Computed values

Calculations on HfZrNb2O8 (P422) with DFT (PBE) yield a formation energy of -2.91 eV atom⁻¹.
With DFT (PBE), we obtain for In3ScAl2N6 (P31m) a calculated largest eigenvalue gap in the neighborhood of the Fermi level of 1.252 eV and a calculated gap between the highest occupied and lowest unoccupied levels of 1.252 eV.
Calculations on the Cu2InGaO4(10-10) surface (P-3m1) (5.4 Å film) with DFT (PBEsol) yield an IP of 5.15 eV.
With DFT (LDA), we obtain for WSSe (Cm) a calculated electronic band gap of 0.87 eV. In experiments on WSSe (P3m1), the optical gap is 1.9 eV (film, 1 layer, 0 K, photoluminescence).
With DFT (r2SCAN), we obtain for the Cd5HgS6(010) surface (Cm) (18.9 Å film) a calculated direct band gap of 1.480 eV.
Calculations on a neutral Sc vacancy (site 2 of 2) in Sc2ZnGeO6 (R3) (40-atom cell) with HSE03 yield a calculated largest eigenvalue gap in the neighborhood of the Fermi level of 2.289 eV, a calculated gap between the highest occupied and lowest unoccupied levels of 1.663 eV, a total magnetic moment per cell of 3 μB and a largest on-site spin moment of 0.714 μB.
With DFT (PBEsol), we obtain for a neutral Te-on-Se antisite (Te(Se)) (site 1 of 3) in a sheet of InSb3Se3Te3 (20-atom cell) a vertical distance between the top and bottom atoms of 7.248 Å, a mean outward NN displacement Δr around the defect of 0.032 Å and a largest displacement of a host atom of 0.044 Å.
With DFT (PBEsol), we obtain for KO4Br (I41/a) an average volume per atom of 16.6 A^3/atom. Experiment gives KO4Br (Pnma) a volume of 16.50 Å³/atom (diffraction).
With DFT (r2SCAN), we obtain for a neutral O vacancy (site 1 of 4) in MgZn2O3 (R3) (24-atom cell) a mean outward NN displacement Δr around the defect of -0.134 Å and a largest displacement of a host atom of 0.198 Å.
Calculations on Cd3ZnTe3Se (Amm2) with AM05 yield an average electron effective mass of 0.07 m0.
Calculations on HfSnO4 (Pmn21) with MACE-MPA-0+D3(BJ) (machine-learned potential) yield a Voigt–Reuss–Hill shear modulus of 94.15 GPa, an E_VRH of 244.1 GPa, a Poisson's ratio (Voigt–Reuss–Hill average) of 0.297, a longitudinal acoustic velocity (polycrystalline average) of 6.373 km/s, a transverse acoustic velocity vT in polycrystalline form of 3.427 km/s and a θD^el of 491.2 K.
With DFT (r2SCAN), we obtain for ordered Sn0.375Si0.5Ge0.125 (Cm) a calculated electronic band gap of 0.00 eV.
With MACE-MPA-0 (machine-learned potential), we obtain for an Al dopant on a Si site (Al(Si)) (site 3 of 3) in Sn2GeSi3N8 (Pm) (1 in 6) a substitution energy E_sub of 0.36 eV.
Calculations on the Ga3PAsSb(11-20) surface (P3m1) (4.1 Å film) with DFT (PBEsol) yield an average distance from each atom to its closest neighbor of 2.389 Å, a z_max − z_min of the slab's atomic positions of 2.997 Å and a minimum distance between any two atoms of 2.290 Å.
With PET-OMat-S (machine-learned potential), we obtain for MnFeNi2 (I-4m2) an elastic constant C44 of 133.4 GPa.
With PBEsol+D3, we obtain for a 2D form of MgPb3I8 (P2/m) (1 layer) an average electron effective mass of 0.28 m0.
Calculations on a (10-10) film of RhBi (about 7 Å thick, with Mg for the outermost Bi) with DFT (PBEsol) (remark: doubtful) yield a DOS near EF (about ±0.2 eV) of 0.595 states/eV per atom.
Calculations on ordered MoAs1.5P0.5 (Cm) with revPBE yield a calculated electronic band gap of 0.00 eV.
Calculations on a neutral Ga vacancy defect (Vac(Ga)) in InGaO3 (R-3) (40-atom cell) with DFT (PBE) yield a mean outward NN displacement Δr around the defect of 0.220 Å and a largest displacement of a host atom of 0.307 Å.
Calculations on a sheet of PbSe (Cmcm) (2 layers) with rev-vdW-DF2 yield an energy of cleavage of 0.44 J m-2.
With DFT (PBEsol), we obtain for Mn3Co3S2O4 (C2/m) a magnetic moment per atom of 0.94 μB/atom.
Calculations on W3TaMo2B2P2 (Pm) with TPSS (remark: doubtful: it includes the strain energy of another functional's geometry) yield an energy of mixing ΔE_mix (reference states: W3Mo3B2P2 and W3Ta3B2P2, both in space group Amm2) of 9.048 meV per atom.
Calculations on a (0001)-oriented surface of low quartz (silicon dioxide) (5.4 Å film) with DFT (LDA) yield a calculated direct band gap of 3.561 eV. Measurements on bulk SiO2 (P42/mnm) find an optical gap of 8.75 eV (single crystal, 290 K, optical absorption threshold).
Calculations on a neutral Ti vacancy defect (Va(Ti)) (site 1 of 3) in Ti5V3Si8 (Cmmm) (32-atom cell, from the pure elements) with DFT (r2SCAN) yield a formation enthalpy of 1.57 eV.
Calculations on Sc6Ga2CN7 (Cm) (far pair) with DFT (PBE) (remark: doubtful) yield a pair interaction energy (negative = attractive) of 0.397 eV.
With DFT (PBE), we obtain for Mg substituting for Ca in Ca2SiCO6 (R32) (1 in 8) a substitution energy E_sub of 1.47 eV.
Calculations on ZrSnS4 (P2/m) with r²SCAN+D3(BJ) yield an average volume per atom of 23.0 A^3/atom.
Calculations on a 2D form of Mo3S4Se2 (Cm) (1 layer) with PBE+D3(BJ) yield an average electron effective mass of 0.53 m0.
Calculations on a Sb dopant on a Ti site (Sb(Ti)) in ordered Zr0.5Ti0.5O2 (I-4m2) (1 in 5) with DFT (PBE) yield a substitution energy E_sub of 5.88 eV.
Calculations on ordered W0.5Mo0.5O3 (P4mm) with DFT (PBE) yield a cell parameter a of 5.331 Å and a lattice parameter c of 4.067 Å.
With DFT (LDA), we obtain for the orthorhombic zinc germanium nitride(100) surface (Pna21) (13.6 Å film) an IP of 5.60 eV.
Calculations on Rb2CaCdCl6 (P4/mmm) with HSE06@PBE yield a calculated electronic band gap of 5.36 eV.